Al3NiRu (#107), Al_Ni⁰, 25-atom supercell, referenced to the pure elements
functional: GGA-PBE
remark: doubtful: it includes the strain energy of another functional's geometry
energy of formation: 1.68 eV

Al2NP (11-20) (#156), 15.7 Å thick film
functional: r2SCAN+D4
ionization potential: 5.15 eV

C54 titanium disilicide (#70), In_Si, doped at 1 in 24, biaxially strained by +2.4% in the (001) plane
functional: GGA-PBE
lattice parameter a: 4.919 Å
b-axis length: 8.463 Å
cell length c: 8.583 Å
⟨d⟩ from the doped site to its 10 NNs: 2.809 Å
relative change in volume per atom: 0.851 %

zinc-blende InP (F-43m), (110) surface, 8.4 Å film
functional: HSE06@PBE
conduction band minimum below the vacuum level: 3.68 eV
experiment: electron affinity 4.4 eV ((110) face, derived from the photoelectric threshold)

CdCaS2O8 (010) (#38), 6.9 Å thick film
functional: GGA-PBEsol
mean distance to the closest neighbouring atom: 1.618 Å
extent of the slab's atomic coordinates along the surface normal: 5.824 Å
shortest interatomic distance: 1.463 Å

Ga2InP2As (100) (#44), 6.1 Å thick film
functional: GGA-PBE
ionization potential: 5.15 eV

PtIr (#166)
functional: PET-MAD-S 1.6 (machine-learned potential)
ΔEf: 0.08 eV per atom

orthorhombic TiNiSi (Pnma)
functional: SevenNet-l3i5 (machine-learned potential)
ΔEf: -0.88 eV per atom